formula & symmetry & case & observed & method & mean atomic volume [A^3/atom] \\
\hline
GaGe₂SbTe₅ & P3m1 & (0001) in-plane biaxial strain of +0.75% & - & rVV10 & 30.1 \\
MnFePtNi & Pmmm & (010) in-plane biaxial strain of +1.6% & - & GGA-PBE & 13.3 \\
Ti₄NbN₅ & I4/m & (001) in-plane biaxial strain of -3% & - & GFN1-xTB (tight binding) & 8.2 \\
In3GaSe3S & P3m1 & +0.5% biaxial strain in the (0001) plane & - & PBE+D3(BJ) & 27.6 \\
TiNb2TaO8 & Pm & +0.8% biaxial strain in the (010) plane & - & SevenNet-l3i5 (machine-learned potential) & 12.0 \\
HNiS2 & Cmcm & - & - & PET-OMat-S (machine-learned potential) & 14.3 \\
TaBiBr & R3m & pressure: 1 GPa & - & optB88-vdW & 24.8 \\
SnSiO₄ & P6₃mc & - & - & r²SCAN & 22.2 \\
Co₃PbN & Pm3̄m & - & - & PET-OMat-S (machine-learned potential) & 12.2 \\
CuTi₄AlSe₈ & F4̄3m & - & - & PET-OMat-S (machine-learned potential) & 21.6 \\
ZrNb3Si4 & Pm & at 2 GPa & - & PET-MAD-S 1.6 (machine-learned potential) & 15.6 \\
WIrO₆ & P4/mmm & (100) in-plane biaxial strain of +1% & - & PET-MAD-S 1.6 (machine-learned potential) & 13.6 \\
Nb₃AsP₂ & Cm & - & - & PET-MAD-S 1.6 (machine-learned potential) & 16.5 \\
Mn₂ZrGeO₆ & R3 & - & - & MACE-MPA-0 (machine-learned potential) & 11.8 \\
hexagonal trisodium antimonide & - & pressure: 2 GPa & Na3Sb (P63/mmc) at ambient pressure: volume 29.48 Å³/atom (diffraction) & PBE+D3(BJ) & 25.9 \\
Ti₂CSi & Pmmn & - & - & GGA-PBE & 13.3 \\